- Re2Cr in P-3m1: PET-MAD-S 1.6 (machine-learned potential) volume per atom 14 A^3/atom
- SnPtS2Se2 in Pm, +4.5% biaxial strain in the (001) plane: PET-OMAD-S+D3(BJ) (machine-learned potential) volume per atom 20 A^3/atom
- LaLuO3 in P3m1, #156: GGA-PBE volume per atom 15 A^3/atom
- Zr5C2N3 in I4/mmm, #139: MACE-MPA-0 (machine-learned potential) volume per atom 13 A^3/atom
- ZrTiPb2 in Pmma, #51, +1% uniaxial strain along [100]: PET-OMat-S (machine-learned potential) volume per atom 23 A^3/atom
- OsMnCoSi in F-43m, #216: GGA-PBEsol volume per atom 12 A^3/atom
- Nb2CN in P4/mmm: GGA-PBE volume per atom 11 A^3/atom
- Sc2Ru3Cu3C2 in P4mm, #99: GGA-PBE volume per atom 13 A^3/atom
- Sn in P63/mmc: DFT-LDA volume per atom 34 A^3/atom; vs lab value: Sn (I41/amd): volume 27.05 Å³/atom (diffraction)
- HgZn3SeSTe2 in Cm, #8: GGA-PBEsol volume per atom 26 A^3/atom
- GeTaCSn in P3m1, #156: rev-vdW-DF2 volume per atom 20 A^3/atom
- PbSiCSn in R3m, #160: rVV10 volume per atom 21 A^3/atom
- SnSiO4 in F222, #22, -2% biaxial strain in the (001) plane: PBE+D3(BJ) volume per atom 17 A^3/atom
- HfNb2CN2 in P3m1, #156, +1% biaxial strain in the (11-20) plane: r²SCAN volume per atom 11 A^3/atom
- 4H-SiC, -1.2% biaxial strain in the (0001) plane: EDIP (force field) volume per atom 10 A^3/atom; vs lab value: unstrained SiC (R3m): volume 10.33 Å³/atom (diffraction)
- Eu6Ag6As17 in I-43m: PBE+U volume per atom 25 A^3/atom
- Ta3NbC4 in Pmm2, #25, +1% uniaxial strain along [001]: GGA-PBE volume per atom 12 A^3/atom
- ZrAg2 in I4/mmm, #139: PET-OMAD-S (machine-learned potential) volume per atom 18 A^3/atom
- SnHgSeTe in Pmm2, #25, +4.5% uniaxial strain along [010]: PBE+SOC volume per atom 30 A^3/atom
- double perovskite Sr2MgWO6 in I4/m, #87: PET-MAD-S 1.6 (machine-learned potential) volume per atom 12 A^3/atom
- Mg2ZnO3 in P-3m1, +2% biaxial strain in the (0001) plane: GGA-PBEsol volume per atom 10 A^3/atom
- HfTiZr2O8 in I-42m: MACE-MPA-0 (machine-learned potential) volume per atom 11 A^3/atom
- kesterite-type Cu2ZnSnS4: SevenNet-0 (machine-learned potential) volume per atom 20 A^3/atom; vs lab value: volume 20.02 Å³/atom (293 K, diffraction)
- BaC2 in P6/mmm, #191: DFT-LDA volume per atom 12 A^3/atom